Computed values

- Sn2Ge3C (P3m1), (11-20) surface, 3.9 Å film: r²SCAN computed smallest direct gap 0.718 eV
- orthorhombic In2S3 (Cmc21, orthorhombic), atomically thin sheet, 2 layers thick: HSEsol computed smallest direct gap 2.598 eV; vs expt.: bulk In2S3 (β, I41/amd): smallest direct gap = 2.03 eV (300 K, optical)
- orthorhombic LaInOSe2 (Aem2, orthorhombic): HISS computed smallest direct gap 2.307 eV
- (010) orthorhombic Ge3Si surface (Pmm2, orthorhombic), 13.0 Å layer with hydrogen surface passivation: mBEEF computed smallest direct gap 0.856 eV
- In2AsSb (Pmc21), (110) surface, 11.6 Å film: HSEsol computed smallest direct gap 1.049 eV; vs expt.: InAs0.50Sb0.50 (alloy, zinc blende, F-43m): band gap = 0.11 eV (film, 5 K, magneto-infrared transmission)
- (11-20) rhombohedral RbHS surface (R3m, rhombohedral), 15.5 Å thick layer: r2SCAN+D3(BJ) computed smallest direct gap 3.593 eV
- tetragonal CdHg2Zn2Te5 (I-4m2, tetragonal): HISS computed smallest direct gap 1.247 eV
- orthorhombic Bi2SSe2 (Pnma, orthorhombic): HISS computed smallest direct gap 1.884 eV
- Hf3PtS8 (P2/m), sheet, 1 layer: r²SCAN computed smallest direct gap 1.676 eV
- (11-20) trigonal RbKCd2As2 surface (P-3m1, trigonal), 11.3 Å thick layer: HSE06 computed smallest direct gap 1.112 eV
- monoclinic BaSe2O5 (C2/c, monoclinic), atomically thin sheet, 2 layers thick: HSE06+D3 computed smallest direct gap 4.696 eV
- FeAl3 (P42/mnm): MS2 computed smallest direct gap 0.860 eV
- β-NaFeO2-type MgSnN2: MS1 computed smallest direct gap 1.441 eV; vs expt.: MgSnN2 (alloy, Fm-3m): band gap = 2.3 eV
- K2SCl4Br2 (I4/m): PBEsol computed smallest direct gap 2.083 eV
- (10-10) β-SrCN2 surface, 5.7 Å thick layer: HISS computed smallest direct gap 2.119 eV
- (0001) trigonal Na3ScBr6 surface (P-31c, trigonal), 19.4 Å thick layer: HSE12 computed smallest direct gap 4.991 eV
- KCuTe, (11-20) surface slab, ca. 11 Å thick, in the ordered crystal's own setting: PBEsol computed smallest direct gap 1.325 eV
- Mg2SSe (Pmmn), (100) surface, 3.8 Å film: LDA computed smallest direct gap 1.822 eV
- IrAsTe (P213), (001) surface, 6.2 Å film: HISS computed smallest direct gap 1.213 eV
- (10-10) hexagonal BaO surface (P63/mmc, hexagonal), 7.8 Å thick layer: PBEsol computed smallest direct gap 1.858 eV; vs expt.: bulk BaO (NaCl type, Fm-3m): smallest direct gap = 3.98 eV (single crystal, 2 K, direct gap at X point)
- (010) monoclinic BiAlTe3 surface (P21/m, monoclinic), 12.4 Å thick layer: HSE06 computed smallest direct gap 1.726 eV
- orthorhombic AlBP2 (Pmn21, orthorhombic): r2SCAN+D3(BJ) computed smallest direct gap 0.857 eV
- (10-10) trigonal K2Mg2Si2O7 surface (P-31m, trigonal), 8.8 Å thick layer: r2SCAN+rVV10 computed smallest direct gap 4.035 eV
- monoclinic HfSnO4 (P2/c, monoclinic): HISS computed smallest direct gap 6.369 eV
- (100) tetragonal PbCdZn2Se4 surface (I-4, tetragonal), 9.2 Å thick layer: HSE06 computed smallest direct gap 2.931 eV
- BaSnF6 (Fm-3m): LAK computed smallest direct gap 6.724 eV
- trigonal Li2ZrF6: HSE06 computed smallest direct gap 9.232 eV
- orthorhombic In2GaP2Sb (Imm2, orthorhombic): HSE06 computed smallest direct gap 1.040 eV
- orthorhombic TlCdBr3 (Pnma, orthorhombic): r²SCAN computed smallest direct gap 3.274 eV
- Sr2HgAsSb (Cmc21), (100) surface, 4.6 Å film: r2SCAN+D3(BJ) computed smallest direct gap 0.423 eV
- rhombohedral Bi2PoSe2 (R3m, rhombohedral), atomically thin sheet, thickness 1 layer: vdW-DF-C09 computed smallest direct gap 0.886 eV
- (11-20) rhombohedral Cd4ZnS5 surface (R3m, rhombohedral), 8.1 Å thick layer: HSE06 computed smallest direct gap 2.761 eV